DFT results

When SrCa$_2$F$_6$ (space group P$\bar{3}$1m) is calculated with vdW-DF3-opt2, the bulk modulus B$_0$ is 54 GPa.

We ran vdW-DF3-opt1 on LaY$_2$In$_3$ (space group P4/mmm) and found that its bulk modulus B$_0$ is 61 GPa.

We ran HSE06 on YPd$_3$Al$_2$ (space group P6/mmm) and found that its bulk modulus B$_0$ is 126 GPa.

We ran PET-OMAD-S (machine-learned potential) on V$_6$PtSi (space group Pm$\bar{3}$) and found that its bulk modulus B$_0$ is 204 GPa.

When MgCd$_2$BiClI$_2$ (space group Pm) is calculated with MACE-MPA-0 (machine-learned potential), the bulk modulus B$_0$ is 12 GPa.

We ran MACE-MPA-0 (machine-learned potential) on Mg3Cu2In (space group P4/mmm) and found that its bulk modulus B$_0$ is 49 GPa.

We ran r²SCAN on Pt$_2$CdGa (space group P4/mmm) and found that its bulk modulus B$_0$ is 172 GPa.

We ran SevenNet-l3i5 (machine-learned potential) on In$_2$Ga$_3$Sb$_5$ (space group I$\bar{4}$m2) and found that its bulk modulus B$_0$ is 28 GPa.

We ran HSE06 on FeCu$_3$ (space group P4/mmm) and found that its bulk modulus B$_0$ is 118 GPa.

When Zr$_2$AlN (space group R$\bar{3}$m) is calculated with r²SCAN, the bulk modulus B$_0$ is 145 GPa.

When Ag$_2$ZnIn (space group Cmmm) is calculated with HSE06, the bulk modulus B$_0$ is 72 GPa.

In the lab, VNb (alloy, Im-3m) shows a bulk modulus of 153.8 GPa (from elastic constants measured by in-situ neutron diffraction). We ran BEEF-vdW on VNb (space group Fd$\bar{3}$m) and found that its bulk modulus B$_0$ is 171 GPa.

We ran HSE06 on HfTiAl4 (space group F-43m) and found that its bulk modulus B$_0$ is 123 GPa.

We ran r²SCAN on Sr$_2$Br$_3$Cl (space group P$\bar{4}$m2) and found that its bulk modulus B$_0$ is 32 GPa.

When Sc$_2$YN$_3$ (space group Immm) is calculated with PET-OMAD-S (machine-learned potential), the bulk modulus B$_0$ is 188 GPa.

We ran N12 on Ca$_3$Se$_2$Te (space group P$\bar{3}$m1) and found that its bulk modulus B$_0$ is 45 GPa.

We ran MACE-MPA-0 (machine-learned potential) on Zn$_3$As$_2$O$_8$ (space group P$\bar{1}$) and found that its bulk modulus B$_0$ is 65 GPa.

When Au$_3$Ag$_3$Al$_2$ (space group P$\bar{6}$2m) is calculated with PET-OMAD-S (machine-learned potential), the bulk modulus B$_0$ is 123 GPa.

When Ag$_3$NbS$_2$Te$_2$ (space group Cmm2) is calculated with GGA-PBEsol, the bulk modulus B$_0$ is 28 GPa.

When Y3Fe2Zn (space group P4/mmm) is calculated with MACE-MPA-0 (machine-learned potential) (remark: doubtful: it relaxed to a cell whose proportions differ from the given one's by over 8%), the bulk modulus B$_0$ is 48 GPa.

When Cs2AuBr (space group R-3m) is calculated with SevenNet-0 (machine-learned potential), the bulk modulus B$_0$ is 9 GPa.

When La$_2$GaSe (space group R$\bar{3}$m) is calculated with GGA-PBEsol, the bulk modulus B$_0$ is 62 GPa.

When AgScZr$_2$ (space group Pmm2) is calculated with GGA-PBEsol, the bulk modulus B$_0$ is 91 GPa.

We ran GGA-PBEsol on AlIn$_3$N$_4$ (space group P$\bar{4}$3m) and found that its bulk modulus B$_0$ is 150 GPa.

We ran SevenNet-l3i5 (machine-learned potential) on TaTi$_2$MoCo$_2$ (space group Fmm2) and found that its bulk modulus B$_0$ is 201 GPa.

When CsRb$_2$Au$_3$ (space group P4/mmm) is calculated with PET-OMat-S (machine-learned potential), the bulk modulus B$_0$ is 12 GPa.

When Zr4AgGa (space group I422) is calculated with GGA-PBEsol, the bulk modulus B$_0$ is 116 GPa.

When Fr2S3 (space group Cmc21) is calculated with PET-MAD-S 1.6+D3(BJ) (machine-learned potential), the bulk modulus B$_0$ is 15 GPa.

We ran GGA-PBEsol on Mg$_2$CdZnTe$_4$ (space group Pmm2) and found that its bulk modulus B$_0$ is 40 GPa.

We ran SevenNet-l3i5 (machine-learned potential) on CoAl$_2$Si (space group P6$_3$/mmc) (remark: doubtful: the cell is unstable against strain in DFT) and found that its bulk modulus B$_0$ is 142 GPa.

We ran GGA-PBEsol on SnSi$_3$ (space group Cmcm) and found that its bulk modulus B$_0$ is 76 GPa.

We ran GGA-PBEsol on KBeSb (space group P6$_3$/mmc) and found that its bulk modulus B$_0$ is 34 GPa.